Computed values

formula, space group, case, theory, remark, result, lab value
SnTiZr(001) slab, P4/nmm, 7.7 Å thick, PET-OMAD-S (machine-learned potential), -, specific surface energy 1.09 J/m², -
Na4TlI5, Immm, -, HISS+SOC, -, calculated band gap 3.49 eV, -
AgBiF₄, P4/mmm, -, PET-MAD-S 1.6 (machine-learned potential), -, incompressibility 81 GPa, -
F₈Ge₂V, C2/m, "neutral fluorine vacancy defect (Va_F) (next to 1 Ge and 1 V), pure-element reservoirs, 33-atom supercell", r2SCAN+D3(BJ), -, energy of formation 3.55 eV, -
GePbSeSn₂Te₃, Pm, -, r2SCAN, doubtful: it includes the strain energy of another functional's geometry, mixing energy relative to Sn₂Ge₂SeTe₃ and Sn₂Pb₂SeTe₃ in the R3m structure 10.05 meV per atom, -
LaNiAl4Ge2, R-3m, "neutral Ge vacancy, 32-atom cell", HSE06, -, average DOS within approximately ±0.4 eV of the Fermi level 0.221 states/eV per atom, -
NbRh(110) slab, Pmma, 5.1 Å thick, HSE06, -, work function 3.99 eV, -
AlHf₂(100) slab, I4/mcm, 13.5 Å thick, PBEsol, -, average DOS within approximately ±0.2 eV of the Fermi level 1.000 states/eV per atom, -
Pt₂RhZn(112̄0) slab, R3̄m, 9.6 Å thick, HISS, -, average DOS within approximately ±0.2 eV of the Fermi level 0.320 states/eV per atom; spin polarization ratio near the Fermi energy -27.43 %; largest single-site spin moment (m_max) 1.666 μ_B, -
AuFe₄Zr, F4̄3m, -, HSE06, -, average DOS within approximately ±0.4 eV of the Fermi level 0.491 states/eV per atom; spin polarization ratio near the Fermi energy -22.73 %; largest single-site spin moment (m_max) 3.061 μ_B, -
Mo₄Se₁₀Ta, P1, "antimony substituting for molybdenum (SbMo) (site 3 of 4), on 1 of 8 sublattice sites", rVV10, -, length of lattice vector a 5.974 Å; unit-cell edge length b 6.777 Å; lattice parameter c 9.154 Å; avg. dopant–NN distance (6 neighbors) 2.781 Å; volume change per atom 3.899 %, -
C₉Mg₂Nb₁₆, Cm, two widely spaced dopants, r2SCAN, -, average DOS within approximately ±0.4 eV of the Fermi level 0.506 states/eV per atom, -
beta-MoGe2, I4/mmm, "(100) surface, 4.9 Å film", r2SCAN+SOC, -, average DOS within approximately ±0.2 eV of the Fermi level 0.507 states/eV per atom, -
CoIr₂Sc₃Sn₃, P6̄2m, "neutral tin vacancy defect (VSn), pure-element reservoirs, 27-atom supercell", PBEsol, -, energy of formation 3.02 eV, -
Zr5Ru, C2/m, "(100) surface, 15.4 Å film", r2SCAN, -, average DOS within approximately ±0.2 eV of the Fermi level 1.159 states/eV per atom, -
indium sulphide, Cm, "atomically thin sheet, 3L", r2SCAN+D3(BJ), -, cleavage energy 0.30 J/m², -
C₂GaSTi₄, P6̄m2, "neutral antisite sulfur on the carbon sublattice (SC), 32-atom supercell", HSE06, -, average DOS within approximately ±0.4 eV of the Fermi level 0.260 states/eV per atom, -
BaF₁₂Rh₂, P1̄, "neutral rhodium vacancy defect (VRh), pure-element reservoirs, 30-atom supercell", r2SCAN+rVV10, doubtful: it includes the strain energy of another functional's geometry, energy of formation 11.03 eV, -
Nb11W, Immm, "neutral Nb vacancy (site 4 of 5), 36-atom cell, Nb-rich", r2SCAN, -, energy of formation 2.87 eV, -
Ba₃LaMg₄(110) slab, P4/mmm, 8.8 Å thick, HSE06, -, calculated band gap 0.00 eV, -
niobium gallium carbide MAX phase, P6₃/mmc, "oxygen substituting for carbon (OC), on 1 of 8 sublattice sites", PBEsol+DMFT, -, maximum long-time d-shell magnetic moment in the paramagnetic phase 0.117 μ_B; max. d-shell μ_inst 1.704 μ_B, -
Au₄CuSn₃, P6̄m2, "nickel substituting for copper (NiCu), on 1 of 4 sublattice sites", optPBE-vdW, doubtful: it includes the strain energy of another functional's geometry, substitutional energy 0.57 eV, -
BiSiTe₃, -, "germanium substituting for bismuth (GeBi) in a sheet, on 1 of 6 sublattice sites", r2SCAN+rVV10, -, work function 5.32 eV, -
Fe10Si, -, "(100) film, about 10 Å thick, with Co for the outermost Fe", PBEsol, -, net magnetization 2.05 Bohr magnetons per atom, -
AgMnSe2, R3m, "(11-20) surface, 7.3 Å film", PBEsol, not the ground state, electron affinity (EA) 4.88 eV, -
TeBiCl, Cmc21, -, rev-vdW-DF2, -, me* 0.18 m0, "TeBiCl (P63mc): electron mass = 0.2 m_e (doped, in the basal plane, Shubnikov-de Haas oscillations)"
Cl₁₀K₄ORe₂, Fmmm, -, HSE06, not the ground state; doubtful, calculated max. energy gap near EF 1.167 eV, -
Al₁₁Ti₄Zn, P4mm, -, HISS, -, average DOS within approximately ±0.4 eV of the Fermi level 0.254 states/eV per atom, -
Zn2Si2P3Sb, C2, -, AM05, doubtful: it includes the strain energy of another functional's geometry, formation energy from the elements -0.18 eV atom⁻¹, -
AgBaCuSe₂, Cmme, -, r2SCAN+SOC, -, calculated band gap 1.28 eV, -
AgScZn₂, F4̄3m, "neutral zinc vacancy defect (VZn) (next to 4 Sc and 4 Zn), 32-atom supercell", r2SCAN, -, average DOS within approximately ±0.4 eV of the Fermi level 0.439 states/eV per atom, -
AuClFrI₂, I4/mmm, -, HISS, -, calculated Eg (direct) 1.538 eV, -